Calculations on orthorhombic Pb1 Se4 Sn3 (space group Cmmm) with r²SCAN (remark: without LO-TO splitting) yield a highest optical phonon frequency at Γ of 147 1/cm.
Calculations on LaZrCo2Pb2 (space group P-3m1) with r²SCAN (remark: without LO-TO splitting) yield a highest optical phonon frequency at Γ of 207 1/cm.
With PBEsol, we obtain for orthorhombic Ba1 Cd1 Sb2 Sr1 (space group Cmc21) (remark: without LO-TO splitting) a highest optical phonon frequency at Γ of 152 1/cm.
Calculations on tetragonal Ag1 Sc1 Se2 (space group P-421m) with PET-OMAD-S (machine-learned potential) (remark: without LO-TO splitting) yield a highest optical phonon frequency at Γ of 225 1/cm.
With r²SCAN, we obtain for Ca3Ga2O6 (space group I4/mmm) (at 9 GPa) (remark: without LO-TO splitting) a highest optical phonon frequency at Γ of 748 1/cm.
Experiment gives BiVO4 (monoclinic scheelite (clinobisvanite), C2/c) a highest zone-centre phonon of 826 cm⁻¹ (powder, Raman spectroscopy). With CAM-B3LYP, we obtain for tetragonal scheelite BiVO4 (space group I41/a) (remark: without LO-TO splitting) a highest optical phonon frequency at Γ of 877 1/cm.
Calculations on tetragonal Cd4 Ge1 S5 (space group I4/mmm) with PET-MAD-S 1.6 (machine-learned potential) (remark: without LO-TO splitting) yield a highest optical phonon frequency at Γ of 263 1/cm.
Calculations on IrN2 (space group P21/c) (+1.2% uniaxial strain along [010]) with SevenNet-l3i5 (machine-learned potential) (remark: without LO-TO splitting) yield a highest optical phonon frequency at Γ of 801 1/cm.
Calculations on tetragonal Se1 Ta2 (space group P4/nmm) ((001) biaxial strain, ε = +1%) with HSE06+D3(BJ) (remark: without LO-TO splitting) yield a highest optical phonon frequency at Γ of 235 1/cm.
Calculations on tetragonal Al1 Ca1 Sr2 (space group P4mm) with vdW-DF (remark: without LO-TO splitting) yield a highest optical phonon frequency at Γ of 187 1/cm.
With PBEsol, we obtain for ScCo3B2 (space group P6/mmm) (+3% uniaxial strain along [11-20]) (remark: without LO-TO splitting) a highest optical phonon frequency at Γ of 680 1/cm.
Calculations on ScRhSe (space group F-43m) with LDA (remark: without LO-TO splitting) yield a highest optical phonon frequency at Γ of 243 1/cm.
With MACE-MPA-0 (machine-learned potential), we obtain for rhombohedral Cd1 Te2 Zn1 (space group R3m) (remark: without LO-TO splitting) a highest optical phonon frequency at Γ of 175 1/cm.
With PET-OMat-S (machine-learned potential), we obtain for YZn2Si (space group Amm2) (remark: without LO-TO splitting) a highest optical phonon frequency at Γ of 343 1/cm.
Calculations on tetragonal As4 Ge1 Hg2 Sn1 (space group I-42m) with PBEsol (remark: without LO-TO splitting) yield a highest optical phonon frequency at Γ of 248 1/cm.
Calculations on trigonal C5 Si4 V1 (space group P3m1) with PBEsol (remark: without LO-TO splitting) yield a highest optical phonon frequency at Γ of 870 1/cm.